Compound  Symmetry  Case  Functional  Result  experimental value
cubic tin dioxide  Pa$\bar{3}$, no. 205  -  HSE06  theoretical maximum gap around the Fermi energy 2.656 eV; theoretical energy separation between the highest filled and lowest empty states 2.656 eV  SnO2 (P42/mnm): band gap 3.3 eV (powder, diffuse-reflectance absorption edge)
SrMgPdAg  R3m  (11-20) surface, 11.5 Å film  HISS+SOC  theoretical band-gap energy 0.0 eV  -
NiAgCu$_2$  R3m, no. 160  (11$\bar{2}$0) slab, 5.3-Å-thick slab  HISS  mean density of states in a window of roughly ±0.2 eV centred on E$_F$ 0.267 states/eV per atom; largest atomic spin magnetic moment 1.002 μB  -
HfIn2  I41/amd  (001) surface, 20.1 Å film  WC  mean density of states in a window of roughly ±0.2 eV centred on E$_F$ 0.377 states/eV per atom  -
BaCaZn2Sn2  C2/m  -  vdW-DF3-opt1  mean density of states in a window of roughly ±0.4 eV centred on E$_F$ 0.268 states/eV per atom  -
LiLuSTe  P3m1, no. 156  (11$\bar{2}$0) slab, 6.1-Å-thick slab  PBEsol  VBM depth below vacuum 5.0 eV  -
Si$_8$CGe$_7$  Cm, no. 8  neutral hydrogen interstitial, 32-atom supercell  GFN1-xTB (tight binding)  mean density of states in a window of roughly ±0.4 eV centred on E$_F$ 0.148 states/eV per atom  -
V$_4$Cr$_2$Mn$_3$  P$\bar{3}$m1, no. 164  neutral vanadium-on-chromium antisite defect, 36-atom host supercell, chemical potentials taken from the elemental phases  r2SCAN  ΔE$_f$ -0.3 eV  -